In the lab, NaI (Fm-3m) shows a = 6.46 Å (300 K). vdW-DF2 predicts that B1 NaI has a lattice constant a of 6.571 Å.
In the lab, IrV (Cmmm) shows a = 5.791, b = 6.756, c = 2.796 Å (diffraction, on the paper's own axes). HSEsol predicts that orthorhombic IrV has a lattice constant a of 5.675 Å, a lattice constant b of 6.682 Å and a lattice constant c of 2.800 Å.
Experiment gives Rh2Y (Fd-3m) a = 7.459 Å (C15 Cu2Mg type). rVV10 gives cubic Laves phase Rh2Y a lattice constant a of 7.605 Å.
Experiment gives KCN (Pmmn) a = 4.187 Å (45 K, time-of-flight neutron powder diffraction, on the paper's own axes). vdW-DF-cx predicts that KCN (Pmmn) has a lattice constant a of 4.191 Å, a lattice constant b of 6.112 Å and a lattice constant c of 5.320 Å.
Measurements on Fe2SrAs2 (I4/mmm) find a = 3.924, c = 12.364 Å (diffraction). rev-vdW-DF2 gives Fe2SrAs2 (I4/mmm) a lattice constant a of 3.905 Å and a lattice constant c of 12.040 Å.
In experiments on AlSb (F-43m), a = 6.136 Å (zincblende, 298 K). r2SCAN+D3 gives zinc-blende AlSb a lattice constant a of 6.149 Å.
Experimentally, CrO2 (P42/mnm) has a = 4.422, c = 2.918 Å (rutile, single crystal, 298 K, X-ray diffraction). vdW-DF-cx predicts that rutile CrO2 has a lattice constant a of 4.402 Å and a lattice constant c of 2.899 Å.
In experiments on DyVO4 (I41/amd), a = 7.12, c = 6.29 Å (powder XRD). r2SCAN predicts that DyVO4 (I41/amd) has a lattice constant a of 7.121 Å and a lattice constant c of 6.269 Å.
When SbSeI (Pnma) is measured, a = 8.708, b = 4.131, c = 10.422 Å (on the paper's own axes). PBE+D3 predicts that SbSeI (Pnma) has a lattice constant a of 8.637 Å, a lattice constant b of 4.111 Å and a lattice constant c of 10.406 Å.
Experiment gives ZnBaF4 (Cmc21) a = 4.191, b = 14.528, c = 5.837 Å (100 K, diffraction, on the paper's own axes). optB88-vdW predicts that ZnBaF4 (Cmc21) has a lattice constant a of 4.248 Å, a lattice constant b of 14.528 Å and a lattice constant c of 5.836 Å.
As measured, Nb5Ga3 (I4/mcm) has a = 10.32, c = 5.06 Å (W5Si3 type). optB86b-vdW gives Nb5Ga3 (I4/mcm) a lattice constant a of 10.296 Å and a lattice constant c of 5.047 Å.
In experiments on K2MgC2O6 (R-3m), a = 5.154, c = 17.288 Å (single crystal, synchrotron single-crystal XRD). revTPSS gives K2MgC2O6 (R-3m) a lattice constant a of 5.176 Å and a lattice constant c of 17.489 Å.